Relaxed structures from a DFT study of Re on Ca's site in CaF2 (Fm-3m)

They can include metastable forms and reference structures, such as a clean host or a free molecule. Learned potentials proposed many of the starting structures, and made any amorphous part.

A periodic cell (Ca19F40Re, charge -5, net moment 2 μB), relaxed in HSE06:
60
Lattice="-2.7192 5.4383 8.1575 8.1575 5.4383 2.7192 -8.1575 5.4383 -2.7192" pbc="T T T"
F -4.021 4.077 -1.331
Ca -5.551 5.615 -0.226
F -5.673 7.965 -0.196
Ca -2.777 2.675 0.012
Ca -0.079 5.472 0.014
Ca -2.788 8.187 -0.029
F -1.525 4.164 1.215
F -4.192 3.987 1.343
F -4.047 6.705 1.345
F -1.428 6.805 1.339
F 1.24 6.786 1.34
F 4.08 4.193 1.365
F 1.13 4.261 1.429
F 3.888 6.811 1.442
F -4.124 9.507 1.398
F -6.889 6.667 1.532
F -1.51 9.394 1.473
F 1.449 9.278 1.58
Ca 0.118 2.577 2.586
Ca -2.795 5.339 2.667
Ca 2.605 5.307 2.736
Ca -5.493 8.094 2.651
Ca -2.733 10.821 2.742
Ca -0.088 8.142 2.801
F -9.343 9.263 3.812
F -1.445 3.93 3.875
F -1.515 6.637 3.996
F -4.184 6.676 3.966
F 1.317 6.738 3.967
F -4.09 9.422 4.042
F 3.915 6.706 4.106
F -1.462 9.503 4.123
F 1.308 9.527 4.108
F -3.988 12.178 4.084
F -6.713 9.381 4.161
F -1.332 12.117 4.177
F 1.239 4.111 4.251
F 6.457 6.985 4.328
Ca 2.567 8.12 5.397
Ca -5.372 10.767 5.424
Ca -2.698 13.566 5.392
Ca -0.039 10.732 5.525
Ca -0.089 5.585 5.637
F -0.192 7.907 5.702
Ca -2.529 7.999 5.735
F -4.41 6.961 6.593
F 1.641 6.601 6.743
F 4.043 9.43 6.732
F -6.568 12.206 6.701
F -4.035 9.527 6.759
F -4.027 12.205 6.777
F -1.386 12.204 6.84
F 1.434 9.515 6.867
F 1.296 12.178 6.883
F -1.394 9.663 6.964
Re -2.071 6.008 8.187
Ca -0.146 8.003 8.207
Ca 2.719 10.842 8.161
Ca -0.066 13.634 8.187
F 3.968 9.366 9.374

A periodic cell (Ca19F40Re, charge -4, net moment 3 μB), relaxed in HSE06:
60
Lattice="-2.7192 5.4383 8.1575 8.1575 5.4383 2.7192 -8.1575 5.4383 -2.7192" pbc="T T T"
F -5.969 7.655 -0.507
Ca -5.481 5.511 -0.138
Ca -2.754 2.673 0.018
Ca -0.063 5.475 0.022
Ca -2.738 8.177 -0.026
F -4.184 4.038 1.318
F -1.492 4.115 1.291
F -4.086 6.763 1.331
F -1.437 6.78 1.322
F 4.028 4.112 1.38
F 1.246 6.826 1.365
F 3.907 6.769 1.444
F -4.159 9.492 1.375
F 1.142 4.295 1.463
F -6.862 6.656 1.544
F -1.507 9.39 1.481
F 1.442 9.336 1.571
Ca 0.023 2.671 2.65
Ca -2.799 5.378 2.673
Ca 2.616 5.367 2.74
Ca -5.493 8.086 2.712
Ca -2.731 10.816 2.737
Ca -0.082 8.149 2.793
F -1.419 4.023 3.947
F -9.334 9.254 3.853
F -4.187 6.663 3.976
F -1.516 6.7 3.95
F 1.316 6.73 4.015
F 3.951 6.739 4.11
F -6.714 9.426 4.14
F -4.059 9.4 4.071
F -1.425 9.541 4.133
F 1.309 9.494 4.131
F -3.981 12.169 4.08
F 1.275 4.052 4.197
F -1.318 12.184 4.153
F 6.529 6.925 4.289
Ca 2.61 8.118 5.416
Ca -5.36 10.78 5.434
Ca -2.702 13.583 5.411
Ca -0.04 10.779 5.527
Ca -0.079 5.536 5.591
Ca -2.576 8.038 5.667
F -0.296 7.804 5.802
F -4.424 6.992 6.572
F 4.053 9.423 6.724
F 1.628 6.647 6.79
F -6.742 9.48 6.812
F -4.044 9.548 6.805
F -6.559 12.163 6.753
F -4.012 12.227 6.773
F -1.378 12.205 6.843
F 1.423 9.514 6.857
F 1.3 12.198 6.9
F -1.382 9.673 6.964
Re -2.089 6.006 8.015
Ca -0.043 8.059 8.143
Ca 2.701 10.841 8.178
Ca -0.056 13.623 8.199
F 3.96 9.398 9.386

A periodic cell (Ca19F40Re, charge -4, net moment 3 μB), relaxed in DD-RSH-CAM:
60
Lattice="-2.7192 5.4383 8.1575 8.1575 5.4383 2.7192 -8.1575 5.4383 -2.7192" pbc="T T T"
F -5.982 7.637 -0.515
Ca -5.441 5.508 -0.128
Ca -2.742 2.689 0.016
Ca -0.056 5.47 0.018
Ca -2.747 8.172 -0.023
F -4.176 4.047 1.316
F -1.495 4.143 1.278
F -4.084 6.764 1.325
F -1.437 6.782 1.302
F 4.014 4.12 1.377
F 1.241 6.818 1.366
F 3.899 6.773 1.446
F -4.167 9.492 1.366
F 1.149 4.301 1.47
F -6.857 6.656 1.537
F -1.534 9.372 1.513
F 1.507 9.292 1.643
Ca 0.017 2.701 2.657
Ca -2.789 5.388 2.677
Ca 2.616 5.382 2.743
Ca -5.493 8.089 2.706
Ca -0.071 8.144 2.797
Ca -2.737 10.821 2.757
F -9.282 9.205 3.814
F -1.427 4.014 3.926
F -4.197 6.66 3.944
F -1.497 6.717 3.922
F 1.307 6.733 4.028
F 3.936 6.737 4.109
F -6.69 9.42 4.137
F -4.057 9.415 4.06
F -1.418 9.533 4.148
F -3.976 12.174 4.088
F 1.276 4.055 4.19
F 1.294 9.479 4.178
F -1.319 12.173 4.178
F 6.477 6.979 4.354
Ca 2.621 8.12 5.416
Ca -5.361 10.791 5.43
Ca -2.695 13.581 5.409
Ca -0.036 10.791 5.529
Ca -0.069 5.524 5.578
Ca -2.588 8.052 5.641
F -0.339 7.756 5.863
F -4.475 7.04 6.522
F 4.051 9.427 6.712
F 1.642 6.644 6.769
F -6.712 9.486 6.811
F -4.032 9.567 6.787
F -6.548 12.176 6.754
F -4 12.223 6.77
F 1.415 9.503 6.87
F -1.371 12.197 6.862
F 1.305 12.192 6.895
F -1.374 9.674 6.954
Re -2.154 5.952 7.988
Ca -0.042 8.081 8.161
Ca 2.705 10.847 8.161
Ca -0.039 13.623 8.204
F 3.92 9.366 9.362
